| Crystal | Symmetry | Case | Theory | Remark | Result | experiment |
|---|---|---|---|---|---|---|
| SrPdCl6 | #166 | - | r²SCAN | - | formation energy per atom -1.36 eV per atom | - |
| AlBiCl6 | P312 | - | rVV10 | - | calculated smallest direct gap 3.411 eV | - |
| orthorhombic PbO | - | - | r2SCAN+rVV10 | without LO-TO splitting | highest optical phonon frequency at Γ 443 1/cm | - |
| Ga3AlN4 | P-43m | +1.6% biaxial strain in the (001) plane | GGA-PBEsol | - | atomic volume 11.3 Å³ per atom | - |
| Ti2WAl3 | #65 | - | HSE | - | average DOS within approximately ±0.2 eV of the Fermi level 0.586 states/eV per atom | - |
| BaAgZnAs2 | #119 | - | DFT-LDA | doubtful: it includes the strain energy of another functional's geometry | formation energy per atom -0.52 eV per atom | - |
| ordered Sr0.8Ca0.2Te | #139 | - | r²SCAN | without LO-TO splitting | highest optical phonon frequency at Γ 172 1/cm | - |
| La4PdPtSi6 | C2 | - | HSE | - | average DOS within approximately ±0.4 eV of the Fermi level 0.350 states/eV per atom; isotropic shear modulus μ (Hill approximation) 58.19 GPa; VRH-averaged elastic modulus E 146.4 GPa; largest normal-mode wavenumber at the simulation cell's Brillouin-zone center 402.1 1/cm; E_mix (ref. La2PdSi3 and La2PtSi3, both Imm2) -0.806 meV per atom; Hill-averaged Poisson ratio 0.258 | - |
| SiC | #12 | -2.4% uniaxial strain parallel to [100] | GGA-PBEsol | without LO-TO splitting | highest optical phonon frequency at Γ 1010 1/cm | unstrained SiC (3-layer polytype, F-43m): highest zone-centre phonon 795 cm⁻¹ (Raman) |
| ordered Ge0.25Si0.75 | #115 | at a pressure of 3 GPa | GGA-PBEsol | - | atomic volume 20.1 Å³ per atom | - |
| BaGa4Si3 | P4/mmm | - | GGA-PBEsol | - | atomic volume 19.9 Å³ per atom | - |
| BeCdGeS3O | #1 | +2% equibiaxial strain in (010) | GGA-PBEsol | - | ε(0) 10.0 | - |
| ZrV2C2 | #166 | - | GGA-PBEsol | - | average DOS within approximately ±0.2 eV of the Fermi level 0.434 states/eV per atom; isotropic shear modulus μ (Hill approximation) 110.4 GPa; VRH-averaged elastic modulus E 283.3 GPa; C11 402.3 GPa; C12 112.0 GPa; C13 130.2 GPa | - |
| ordered In0.8Al0.2As0.4P0.6 | #44 | - | PET-OMAD-S (machine-learned potential) | - | atomic volume 25.4 Å³ per atom | - |
| ordered In0.2Al0.8N | #166 | +0.8% equibiaxial strain in (0001) | r²SCAN | - | lowest Γ-point phonon frequency excluding acoustic modes (imaginary reported as negative) 120.5 1/cm; mean κ_lat (T = 300 K) 15.19 W/(m·K); 300 K lattice thermal conductivity (LTC) transverse to the c axis 17.51 W/(m·K); lattice thermal conductivity in the c direction at 300 K 10.54 W/(m·K); orientation-averaged phonon thermal conductivity at 300 K for isotopically pure material 15.20 W/(m·K) | - |
| CdI2-type HfTe2 | - | at a pressure of 1.5 GPa | DFT-LDA | - | calculated Eg 0.00 eV | - |